tetragonal Zr₁₅GeO₃₂ (I4̄2m) was studied in r²SCAN, where its formation energy equals -3.59 eV per atom.

the tetragonal CaCu₂Si₂ (103) surface (I4/mmm) was studied in r²SCAN, where its work function equals 3.92 eV.

monoclinic Ba₃In₂N₄ (C2/c) (compare: mixture) was studied in PBEsol against the same mixture relaxed again, where its energy in PBEsol above the mixture of its competing phases equals 258 meV per atom.

Within r²SCAN, orthorhombic LiNiVO₄ (Imma) is found to have a volume of 9.7 Å³ per atom.

rhombohedral Sc₂Ta₃Hg₂C₄ (R3̄m) was studied in r²SCAN (remark: with spin-orbit coupling), where its energy above competing phases equals 37 meV/atom.

Mg2Fe3RhO8 (R-3m) was studied in r2SCAN+U, where its overpotential of oxygen evolution equals 0.63 V, its free energy of the step from OH to O equals 1.21 eV and its free energy of adsorbed OH equals 0.36 eV.

Pt4In (P4/m) was studied in r²SCAN, where its net magnetic moment equals 0.00 μB per atom.

monoclinic Mg₃VO₄ (P2/c) was studied in r2SCAN+U, where its density equals 4.11 g/cm³ and its energy above competing phases equals 4 meV/atom.

Within r²SCAN, w-BAs is found to have a volume of 13.7 Å³ per atom. When BAs (F-43m) is measured, the volume is 13.63 Å³/atom (diffraction).

trigonal BaCaAl₄Si₄O₁₆ (P3̄) was studied in r2SCAN+rVV10, where its mean surface energy of the equilibrium shape equals 1.03 J/m², its share of the equilibrium shape on its main form of face equals 70 %, its flatness of the equilibrium shape equals 1.31, its elongation of the equilibrium shape equals 1, its sphericity of the equilibrium shape equals 0.87 and its formation energy of a 5 nm particle equals -3.163 eV per atom.

Within r²SCAN, trigonal KNbTeO₆ (P312) is found to have a net magnetic moment of 0.00 μB per atom.

orthorhombic BaBiO₃ (Pnnm) was studied in r²SCAN (remark: with most of the surface rearranged), where its mean surface energy of the equilibrium shape equals 0.45 J/m², its share of the equilibrium shape on its main form of face equals 53 %, its flatness of the equilibrium shape equals 1.09, its elongation of the equilibrium shape equals 1.01, its sphericity of the equilibrium shape equals 0.86 and its formation energy of a 5 nm particle equals -1.856 eV per atom.

rhombohedral Cs₁₃Pd₅C₁₂ (R3̄) was studied in r²SCAN, where its density equals 4.10 g/cm³, its energy above competing phases equals 89 meV/atom and its cohesive energy equals 3.99 eV/atom.

Within GGA-PBEsol, monoclinic BaLaNi₄In₄ (P2/m) is found to have a net magnetic moment of 0.00 μB per atom.

Fe3CoRh4 (P4/mmm) was studied in r²SCAN, where its bulk modulus equals 213 GPa.

Within r²SCAN, tetragonal KSc₂Ta₇C₉ (P4/mmm) (remark: the magnetic order is undecided) is found to have a net magnetic moment of 0.03 μB per atom.

Within r²SCAN, rhombohedral Ca₃WO₆ (R3) is found to have a volume of 13.3 Å³ per atom. Experimentally, Ca3WO6 (P21/c) has a volume of 12.91 Å³/atom (diffraction).

Within r²SCAN, hexagonal Ba₃InRu₂O₉ (P6₃/mmc) is found to have a net magnetic moment of 0.00 μB per atom.

monoclinic TiF₆ (C2/m) was studied in r2SCAN+rVV10, where its largest atomic moment equals 0.46 μB and its magnetisation equals 0.27 T.

Within r²SCAN, trigonal CaCr₆Te₁₃O₃₆ (P3) is found to have a density of 3.71 g/cm³, an energy above competing phases of 57 meV/atom and a cohesive energy of 4.24 eV/atom.

The (010) surface of Y5Rh2Pt2 (Pnma) was studied in r²SCAN (remark: on (010), C next to Y, H to Rh and Y), where its barrier to splitting gaseous CH4 in r2SCAN equals 0.97 eV, its barrier to splitting adsorbed CH4 in r2SCAN equals 1.08 eV, its transition-state energy for splitting CH4 in r2SCAN equals 0.97 eV and its energy of CH4's fragments side by side in r2SCAN equals -0.29 eV.

monoclinic Zn₂Ta₂O₇ (C2/c) was studied in a learned potential, on a structure that the potential relaxed and DFT didn't, where its volume by a learned potential, on a structure that it relaxed and DFT didn't equals 13.41 Å³ per atom, its formation energy by a learned potential, on a structure that it relaxed and DFT didn't equals -2.554 eV per atom and its energy above rivals by a learned potential, on a structure that it relaxed and DFT didn't equals 93 meV per atom.

Within r²SCAN, Zr6Hg6C5 (P-3m1) is found to have a formation energy of -0.64 eV per atom.

Within r²SCAN, ScTi3N2 (P63/mmc) is found to have a formation energy of -1.38 eV per atom.

trigonal Ra₃In₄Se₅ (P3̄m1) was studied in r2SCAN+rVV10, where its density equals 6.34 g/cm³, its energy above competing phases equals 83 meV/atom and its cohesive energy equals 3.71 eV/atom.

Within r²SCAN, cubic Li₂PtAl (F4̄3m) is found to have a shear modulus of 41 GPa and a Young's modulus of 106 GPa.

trigonal Zr₂Bi₂N (P3̄m1) was studied in r²SCAN, where its theoretical band gap equals 0.00 eV.

the orthorhombic LiNiCuZnSb₂ (101) surface (I2₁2₁2₁) was studied in r²SCAN (remark: on (101), next to Ni and Zn), where its energy of H2's fragments side by side in r2SCAN equals -0.05 eV.

Y2Ru (Pnnm) was studied in r²SCAN, where its net magnetic moment equals 0.00 μB per atom.

Within r²SCAN, the (001) surface of Ca3Ag8PtV16O48 (P4) (remark: perhaps lowered by a distortion) is found to have a surface energy of 0.77 J/m².

Within r²SCAN, the hexagonal Re₃Ir (0001) surface (P6₃/mmc) is found to have a work function of 4.96 eV.

Within r2SCAN+U, neutral V_O in cubic Co₂ScAl₃O₈ (P4₃32) (O-rich) is found to have a formation energy of 6.70 eV.